DFT results

DFT (LDA) run on ZrSe2 (P-3m1) (remark: without LO-TO splitting) finished: highest Γ-point phonon frequency = 254 1/cm
SevenNet-0+D3(BJ) (machine-learned potential) run on BaO6SnTi2 (P4mm, no. 99) (remark: doubtful: it relaxed to a cell whose proportions differ from the given one's by over 8%; without LO-TO splitting) finished: highest Γ-point phonon frequency = 804 1/cm
MACE-MPA-0+D3(BJ) (machine-learned potential) run on GaInTe2 (P-6m2, no. 187) (remark: without LO-TO splitting) finished: highest Γ-point phonon frequency = 240 1/cm
DFT-PBE run on AlN2Sc (R-3m, no. 166) (remark: without LO-TO splitting) finished: highest Γ-point phonon frequency = 668 1/cm
SevenNet-0 (machine-learned potential) run on CuAsTe2 (R-3m) (remark: without LO-TO splitting) finished: highest Γ-point phonon frequency = 148 1/cm
rSCAN run on wurtzite CSi, under biaxial strain of +1.5% in the (0001) plane, other dimensions fixed (remark: without LO-TO splitting) finished: highest Γ-point phonon frequency = 831 1/cm [experiment: unstrained CSi (3-layer polytype, F-43m): highest zone-centre phonon 795 cm⁻¹ (Raman)]
optB88-vdW run on NbS2Se2W (P3m1, no. 156) (remark: without LO-TO splitting) finished: highest Γ-point phonon frequency = 390 1/cm
DFT (LDA) run on Ge2SSe (R-3m, no. 166) (remark: without LO-TO splitting) finished: highest Γ-point phonon frequency = 208 1/cm